DFT results

Q: What does r2SCAN50 give for Cs1 P2 S7 V1 in C2?
A: The calculated max. energy gap near E_F is 5.715 eV, the calculated ε(lowest unoccupied) − ε(highest occupied) is 5.715 eV and the largest single-site spin moment (m_max) is 1.932 μ_B.

Q: What does r2SCAN+D3(BJ) give for a neutral I-on-Br antisite defect (I_Br) in Al1 Br1 I2 in Cm (36-atom supercell)?
A: The calculated max. energy gap near E_F is 2.870 eV and the calculated ε(lowest unoccupied) − ε(highest occupied) is 2.870 eV.

Task: estimate the HSE06 result for a Na dopant on a Mg site (Na_Mg) in Cd3 Mg1 S2 Se2 in R3m (substitution level 1/4) (remark: doubtful: a missing or small moment may come from starting with too little spin, or none).
Answer: calculated max. energy gap near E_F 2.006 eV and calculated ε(lowest unoccupied) − ε(highest occupied) 0.000 eV

Q: What does LDA give for an As dopant on a Te site (As_Te) (site 1 of 5) in Pb6 Se2 Sn1 Te5 in I4mm (20% As doping)?
A: The calculated max. energy gap near E_F is 0.256 eV and the calculated ε(lowest unoccupied) − ε(highest occupied) is 0.000 eV.

Q: What does HSE06 give for Sb substituting for As in In4P3As in Pmm2 (1 in 4)?
A: The calculated max. energy gap near E_F is 0.951 eV and the calculated ε(lowest unoccupied) − ε(highest occupied) is 0.951 eV.

As measured, undoped Ga2O3 (α, corundum, R-3c) has a band gap of 5.1 eV.
Task: estimate the r²SCAN result for P substituting for O in alpha-Ga2O3 in R-3c (1 in 24).
Answer: calculated max. energy gap near E_F 0.977 eV and calculated ε(lowest unoccupied) − ε(highest occupied) 0.977 eV

Measurements on undoped CuGaTe2 (chalcopyrite, I-42d) find a band gap of 1.2 eV (300 K).
Q: What does GW (G₀W₀@r2SCAN) give for Ru substituting for Cu in chalcopyrite CuGaTe2 in I-42d (1 in 10)?
A: The calculated max. energy gap near E_F is 0.694 eV and the calculated ε(lowest unoccupied) − ε(highest occupied) is 0.694 eV.

As measured, undoped MgGeO3 (Pbca) has an optical gap of 5.68 eV (polycrystal, 295 K, diffuse reflectance).
Q: What does HSE06 give for a Ni dopant on a Mg site (Ni_Mg) in CaIrO3-type magnesium metagermanate (substitution level 1/6)?
A: The calculated max. energy gap near E_F is 4.333 eV, the calculated ε(lowest unoccupied) − ε(highest occupied) is 4.333 eV, the total spin moment per cell is 2 μ_B and the largest single-site spin moment (m_max) is 1.705 μ_B.